First-principles data

1. hafnium scandium nitride Hf3ScN4 (space group Pm-3m): PET-OMAD-S (machine-learned potential) G_VRH 168.1 GPa, isotropic Young's modulus in the Voigt–Reuss–Hill (VRH) scheme 409.5 GPa, highest Gamma-point phonon wavenumber of the calculated cell 525.1 1/cm, energy of mixing ΔE_mix (reference states: HfN and ScN, both in space group Fm-3m) -54.15 meV atom⁻¹, isotropic Poisson ratio (VRH) 0.218, longitudinal wave velocity of the polycrystalline aggregate 6.307 km/s
2. scandium titanium nitride ScTi3N4 (space group Pm-3m): PET-OMAD-S (machine-learned potential) G_VRH 180.1 GPa, isotropic Young's modulus in the Voigt–Reuss–Hill (VRH) scheme 433.7 GPa, highest Gamma-point phonon wavenumber of the calculated cell 652.5 1/cm, energy of mixing ΔE_mix (reference states: TiN and ScN, both in space group Fm-3m) 15.60 meV atom⁻¹, isotropic Poisson ratio (VRH) 0.204, longitudinal wave velocity of the polycrystalline aggregate 9.598 km/s
3. scandium indium nitride Sc2InN3 (space group I4/mmm), -1.2% axial strain in the [001] direction: DFT (PBEsol) G_VRH 134.2 GPa, isotropic Young's modulus in the Voigt–Reuss–Hill (VRH) scheme 330.6 GPa, c11 392.3 GPa, c12 81.64 GPa, c13 129.9 GPa
4. Ta2Mo2CN (space group I-4m2): MACE-MPA-0 (machine-learned potential) G_VRH 74.14 GPa, isotropic Young's modulus in the Voigt–Reuss–Hill (VRH) scheme 200.2 GPa, c11 462.5 GPa, c12 172.0 GPa, c13 201.1 GPa, c33 194.2 GPa
5. MgCN2 (space group C2/m): DFT (PBEsol) G_VRH 25.84 GPa, isotropic Young's modulus in the Voigt–Reuss–Hill (VRH) scheme 71.59 GPa, highest Gamma-point phonon wavenumber of the calculated cell 2146 1/cm, isotropic Poisson ratio (VRH) 0.385, longitudinal wave velocity of the polycrystalline aggregate 7.485 km/s, S-wave velocity of the polycrystalline material 3.236 km/s
6. HgZn2Se2Te (space group P3m1): DFT (PBE) G_VRH 19.81 GPa, isotropic Young's modulus in the Voigt–Reuss–Hill (VRH) scheme 52.04 GPa, c11 75.24 GPa, c12 32.14 GPa, c13 29.10 GPa, c33 88.58 GPa
7. hexagonal MoP, external pressure of 4 GPa: PET-OMAD-S (machine-learned potential) G_VRH 119.4 GPa, isotropic Young's modulus in the Voigt–Reuss–Hill (VRH) scheme 306.7 GPa, c11 326.1 GPa, c12 142.1 GPa, c13 200.8 GPa, c33 455.3 GPa
8. hafnium titanium carbide HfTi3C4 (space group P4/mmm): PET-MAD-S 1.6 (machine-learned potential) G_VRH 174.4 GPa, isotropic Young's modulus in the Voigt–Reuss–Hill (VRH) scheme 417.3 GPa, c11 461.6 GPa, c12 129.0 GPa, c13 98.07 GPa, c33 489.6 GPa
9. c-BP: DFT (PBEsol) G_VRH 163.6 GPa, isotropic Young's modulus in the Voigt–Reuss–Hill (VRH) scheme 371.2 GPa, c11 346.2 GPa, c12 80.78 GPa, c44 188.2 GPa, isotropic Poisson ratio (VRH) 0.135 [lab value: shear modulus 136 GPa, Young's modulus 324 GPa, C11 315 GPa (cubic, single crystal, 298 K), C12 100 GPa (zincblende, 298 K, Brillouin scattering), C44 160 GPa (zincblende, 298 K, Brillouin scattering), Poisson's ratio 0.15 (polycrystal, derived from nanoindentation modulus and X-ray bulk modulus)]
10. Cs3BrCl2 (space group P-3m1): DFT (PBEsol) G_VRH 9.87 GPa, isotropic Young's modulus in the Voigt–Reuss–Hill (VRH) scheme 24.92 GPa, highest Gamma-point phonon wavenumber of the calculated cell 105.4 1/cm, energy of mixing ΔE_mix (reference states: CsCl and CsBr, both in space group Pm-3m) 5.987 meV atom⁻¹, isotropic Poisson ratio (VRH) 0.262, longitudinal wave velocity of the polycrystalline aggregate 2.668 km/s
11. CdS (space group P63mc): PET-OMAD-S (machine-learned potential) G_VRH 16.40 GPa, isotropic Young's modulus in the Voigt–Reuss–Hill (VRH) scheme 45.10 GPa, c11 83.62 GPa, c12 52.94 GPa, c13 43.94 GPa, c33 93.60 GPa [lab value: CdS (hexagonal, P63mc): shear modulus 15 GPa (polycrystal, 293 K), Young's modulus 42 GPa (293 K, polycrystal average from single-crystal data)]
12. MgO (space group Fm-3m): DFT (PBEsol) G_VRH 124.9 GPa, isotropic Young's modulus in the Voigt–Reuss–Hill (VRH) scheme 296.4 GPa, c11 292.0 GPa, c12 90.36 GPa, c44 144.2 GPa [lab value: shear modulus 131 GPa, Young's modulus 320 GPa (cubic), C11 286 GPa (single crystal, 293 K, ultrasonic), C12 99.6 GPa (rocksalt (cubic periclase), single crystal, 300 K, Brillouin light scattering), C44 155 GPa (cubic, single crystal, 298 K)]